Computed values

- monoclinic FeMoPPb [Pm]: revPBE calculated E_g 0.00 eV
- InC [Fm-3m], on the lattice of InN: SevenNet-l3i5 (machine-learned potential) Hill shear modulus 41.89 GPa, isotropic Young's modulus in the Voigt–Reuss–Hill (VRH) scheme 117.7 GPa, elastic modulus C11 237.9 GPa, elastic modulus C12 188.4 GPa, elastic modulus C44 59.61 GPa, Poisson's ratio ν_H in the Hill approximation 0.404
- orthorhombic ZrTi3O8 [Cmmm], under biaxial strain of -1.6% in the (010) plane: PBE largest Zr–ligand distance in the first coordination shell 2.105 Å, strain component in the direction normal to (010) 0.527 %
- LaAu3InAl [P2/m]: PET-OMat-S (machine-learned potential) Hill shear modulus 30.39 GPa, isotropic Young's modulus in the Voigt–Reuss–Hill (VRH) scheme 81.85 GPa, Poisson's ratio ν_H in the Hill approximation 0.347, speed of sound (longitudinal, polycrystalline) 3.400 km/s, speed of sound (shear waves, polycrystal) 1.647 km/s, Debye temperature from elastic constants 198.1 K
- tetragonal RbCaClI2 [P4/mmm], under 4 GPa: PBE (remark: without LO-TO splitting) top zone-centre optical mode 361 cm-1
- tetragonal Te2MoO9 [P4/mmm]: CHGNet 0.3.0 (machine-learned potential) elastic modulus C44 50.66 GPa, Poisson's ratio ν_H in the Hill approximation 0.259, speed of sound (longitudinal, polycrystalline) 7.873 km/s, speed of sound (shear waves, polycrystal) 4.492 km/s, Debye temperature from elastic constants 614.0 K
- tetragonal ZnCdCuO3 [P4mm]: HSE03 calculated E_g 0.00 eV
- 1T-SnSSe, under biaxial strain of -1% in the (0001) plane: HSE06 calculated E_g 1.37 eV [experimental value: SnSSe (alloy, P-3m1): band gap = 1.59 eV (nanostructure, diffuse reflectance)]
- 1T-HfS2 [P-3m1], +0.8% biaxial strain in the (0001) plane: PET-OMat-S+D3(BJ) (machine-learned potential) ΔE vs. the undeformed cell 1.394 meV atom⁻¹, average in-plane normal stress (+ tensile, − compressive) 1.299 GPa
- rock-salt GeSe, under 1 GPa: WC mean atomic volume 21.3 Å^3/atom [experimental value: GeSe (Pnma) at ambient pressure: volume = 22.57 Å³/atom (diffraction)]
- trigonal Pb2Si3C3Sn2 [P3m1]: optB88-vdW average DOS within approximately ±0.2 eV of the Fermi level 0.359 states/eV per atom
- Ge2SSe, 2D sheet: WC calculated minimum direct band gap 1.049 eV
- cubic Ta6Co16GeSi6 [Fm-3m]: PBE magnetic moment per atom 0.00 μB per atom
- MoReSe4 [Cm], -3.6% uniaxial strain along [100], other dimensions held: rev-vdW-DF2 average DOS within approximately ±0.2 eV of the Fermi level 0.432 states/eV per atom, ΔE vs. the undeformed cell 5.043 meV atom⁻¹, stress along the uniaxial loading direction (positive for tension) -2.257 GPa
- rhombohedral Co3NiGe4 [R3], under biaxial strain of -0.8% in the (0001) plane: r2SCAN (remark: doubtful: the k-mesh, or the interpolation on it, may be too coarse) average DOS within approximately ±0.2 eV of the Fermi level 0.417 states/eV per atom
- trigonal TiO2 [P3121], +1.6% [1-100] uniaxial strain: Buckingham (force field) (remark: doubtful) mean atomic volume 21.5 Å^3/atom [experimental value: unstrained TiO2 (P42/mnm): volume = 10.41 Å³/atom (diffraction)]
- Cr [Im-3m]: PBEsol incompressibility 284 GPa [experimental value: bulk modulus = 160.2 GPa]
- In3AuSn [Cm], -1.2% biaxial strain in the (001) plane: PET-MAD-S 1.6 (machine-learned potential) ΔE vs. the undeformed cell 1.619 meV atom⁻¹, average in-plane normal stress (+ tensile, − compressive) -0.833 GPa
- tetragonal SrAgSF [P4/nmm]: PBEsol directional harmonic mean hole mass ⟨1/m_h*⟩⁻¹ 0.738 m_e
- monoclinic Sb6SeTe8 [Cm]: HSE06@PBE (remark: doubtful: the gap is so narrow that the bands may be crossed or inverted) calculated minimum direct band gap 0.090 eV
- orthorhombic Ge2CO6 [C222]: PBE (remark: doubtful) directional harmonic mean hole mass ⟨1/m_h*⟩⁻¹ 3.404 m_e
- Nb2FeGe4 [Cmcm]: PBE mean atomic volume 16.2 Å^3/atom
- orthorhombic Zr2TaNbN4 [Pmm2], under biaxial strain of +2% in the (001) plane: PBEsol average DOS within approximately ±0.2 eV of the Fermi level 0.328 states/eV per atom, ΔE vs. the undeformed cell 16.37 meV atom⁻¹, average in-plane normal stress (+ tensile, − compressive) 11.88 GPa
- AlB4N5 [R3m]: PBEsol directional harmonic mean hole mass ⟨1/m_h*⟩⁻¹ 0.977 m_e